Simulation summary

At the PET-OMat-S (machine-learned potential) level, Sr2Au2ZnSi5 (Amm2, no. 38) shows a bulk modulus of 70 GPa.
At the DFT (PBEsol) level, RbTlSe (R3m, no. 160) shows a static ε_r of 9.8.
At the SevenNet-l3i5 (machine-learned potential) level, Au2Ag3 (R-3m, no. 166) shows a Hill-averaged shear modulus G_H of 19.17 GPa, a VRH Young's modulus of 54.46 GPa, a second-order elastic constant C11 of 143.2 GPa, a second-order elastic constant C12 of 104.3 GPa, a second-order elastic constant C13 of 94.72 GPa and a second-order elastic constant C33 of 151.6 GPa.
At the r2SCAN meta-GGA level, Nb4Au (I4/m) shows a lowest optical phonon frequency at Γ (imaginary shown as negative) of 105.9 cm⁻¹.
At the PET-OMat-S (machine-learned potential) level, Y2Co2RhGe (C2/m) shows a bulk modulus of 121 GPa.
At the r2SCAN+D4 level, Mg2ZnO3 (Cc) (-1.2% biaxial strain in the (001) plane) shows an average ε_∞ of 3.206 and a direction-averaged n(0) of 1.791.
According to rVV10, HgGaSSe (R3m, no. 160) has an atomic volume of 25.1 A^3/atom.
At the DFT (PBEsol) level, B4NP2As (Cm, no. 8) (remark: without LO-TO splitting) shows a maximum zone-center phonon frequency (no LO-TO splitting) of 915 cm⁻¹.
At the MS-PBEl level, Pd5AgSi (P4/mmm, no. 123) shows an atomic volume of 15.3 A^3/atom.
According to PET-OMAD-S (machine-learned potential), Ga4Al3N7 (R3m, no. 160) has a bulk modulus of 186 GPa.
According to r2SCAN+D3(BJ), TiS3 (P21/m, no. 11) has an atomic volume of 18.4 A^3/atom. Experimentally, TiS3 (P21/m) has a volume of 18.12 Å³/atom (293 K, diffraction).
According to r2SCAN meta-GGA, Zr3IrNi2Zn3 (P-62m, no. 189) has an atomic volume of 15.9 A^3/atom.
According to r2SCAN meta-GGA, InCu4Sn (F-43m, no. 216) (at the lattice parameters of AgCu4Sn) has a computed E_gap of 0.00 eV.
According to DFT (PBEsol), Ca2DyO3 (P-3m1, no. 164) has a net magnetic moment μ of 0.75 μB per atom.
At the DFT-LDA level, Zr4C3N (Pm-3m) (on the lattice of Ti4C3N) shows a DOS near E_F (about ±0.2 eV) of 0.165 states/eV per atom.
According to DD-RSH-CAM, KRb2VO4 (I-42m) (at 2.5 GPa) has a computed E_g^dir of 7.942 eV.
According to HSEsol, TaMo5 (Cmmm, no. 65) has a DOS near E_F (about ±0.2 eV) of 0.412 states/eV per atom.
At the PET-OMAD-S (machine-learned potential) level, Cd7SeTe6 (R3m, no. 160) (remark: without LO-TO splitting) shows a maximum zone-center phonon frequency (no LO-TO splitting) of 182 cm⁻¹.
At the DFT-LDA level, ordered Sn2.5Ge0.5SiC (Cm, no. 8) shows an atomic volume of 21.2 A^3/atom.
According to r2SCAN meta-GGA, KBaBi (F-43m, no. 216) has a formation energy from the elements of -0.89 eV atom⁻¹.
At the DD-r2SCANH level, Rh2O3(II)-type Ga2O3 (-2% axial strain in the [001] direction) shows a computed E_gap of 5.47 eV. In the lab, unstrained Ga2O3 (β, C2/m) shows a band gap of 4.8 eV (298 K).
According to AM05, gamma-TeO2 (-1.2% axial strain in the [100] direction) has a strain energy E_s of 0.534 meV per atom and a uniaxial stress (tension positive) of -0.556 GPa.
At the HSE06 hybrid DFT level, pyrochlore Lu2V2O7 (Fd-3m) shows an atomic volume of 11.0 A^3/atom.
At the SevenNet-0+D3(BJ) (machine-learned potential) level, YHfSbO6 (P312, no. 149) shows a formation energy from the elements of -2.85 eV atom⁻¹.